crystal; space group; theory; mean atomic volume [Å³/atom]; experiment
KEr2CuSe4; Cmcm, orthorhombic; r²SCAN; 25; volume 24.69 Å³/atom (diffraction)
Dy3Cu2Ga3; Cmcm, orthorhombic; r²SCAN; 20; -
Ca3ZrO5; I4/mcm; r2SCAN+rVV10; 14; -
BaZr2F10; C2/c; r²SCAN; 15; volume 14.96 Å³/atom (diffraction)
BaCuSb; P63/mmc, hexagonal; r²SCAN; 29; -
half-Heusler NbCoSb; -; r²SCAN; 18; -
LaZn4; I4/mmm; r2SCAN+rVV10; 19; LaZn4 (Cmcm): volume 20.01 Å³/atom (296 K, diffraction)
Y3Pd2Ag3; P-62m, hexagonal; r2SCAN+rVV10; 21; -
Cs4PrSc3P8S28; C2, monoclinic; HSEsol; 27; -
Ce5AgSn3; P63/mcm, hexagonal; r2SCAN+rVV10; 29; -
CsCl-type CaPd; Pm-3m; r2SCAN+rVV10; 21; -
V2SiO5; P-1, triclinic; r²SCAN; 10; -